Formula; Space group; System; Functional; Remark; Result; observed
NbO2F; Cc; -; RS-DDH; -; computed band gap Eg 4.29 eV; NbO2F (alloy, Pm-3m): band gap = 3.29 eV (UV-vis diffuse reflectance)
cesium silver chloride (Cs2AgCl7); No. 139; +1.6% uniaxial deformation along [001]; DFT (PBEsol); -; "strain energy per atom 0.794 meV atom⁻¹; σ_uniaxial (tensile > 0) 0.516 GPa"; -
ordered SrAg2GaSn0.5Si0.5; No. 5; -; DFT (PBEsol); doubtful: it relaxed to a cell whose proportions differ from the given one's by over 8%; volume per atom 21.7 Å3/atom; -
CdI2-type VI2; No. 164; -; r²SCAN+D3(BJ)+SOC; -; "maximum site-projected spin moment 2.691 Bohr magnetons; maximum absolute local orbital moment 0.012 Bohr magnetons"; -
hafnium niobium selenide (HfNbSe4); No. 10; -; r²SCAN+D3(BJ); -; "cell parameter a 6.194 Å; unit cell dimension b 3.605 Å; c lattice constant 6.274 Å; calculated density 6.962 g/cm^3; average nearest-neighbor distance ⟨dNN⟩ 2.619 Å; average distance between Hf and its 6 nearest neighbours 2.650 Å"; -
ordered In0.5Al0.5As0.25Sb0.75; No. 25; -; DFT (PBEsol); -; bulk modulus K 51 GPa; -
GaGePb; No. 166; -; r2SCAN meta-GGA; without LO-TO splitting; maximum zone-center phonon frequency (no LO-TO splitting) 260 1/cm; -
K3H2Br; No. 164; -; DFT-LDA; doubtful; me* 0.45 m₀; -
Fe2GaV; Fm-3m; -0.75% biaxial strain in the (001) plane; DFT (PBEsol); -; computed band gap Eg 0.00 eV; -
TiSiC2; No. 115; -; HSE06 hybrid DFT; -; computed band gap Eg 1.54 eV; -
RuCu2Ag intermetallic; No. 156; -; MACE-MPA-0 (machine-learned potential); -; volume per atom 14.1 Å3/atom; -
Mg4SnSe2Te3; No. 160; +2% biaxial strain in (0001), no Poisson relaxation; r2SCAN meta-GGA; -; "average nearest-neighbor distance ⟨dNN⟩ 2.944 Å; shortest Te–neighbor distance in the first coordination shell 2.972 Å; longest Te–X distance (X = first-shell neighbor) 3.169 Å"; -
Al6N4PAs; No. 156; -; r2SCAN meta-GGA; -; D(E) averaged from about 0.4 eV below to about 0.4 eV above EF 0.072 states/eV per atom; -
Sc4Ru3Ir; Im-3m; -; r2SCAN meta-GGA; -; volume per atom 16.4 Å3/atom; -
Ta2NbRu intermetallic; No. 123; -; r2SCAN meta-GGA; -; computed band gap Eg 0.00 eV; -
Zr6CSb; R-3; -; r²SCAN+rVV10; -; D(E) averaged from about 0.2 eV below to about 0.2 eV above EF 0.528 states/eV per atom; -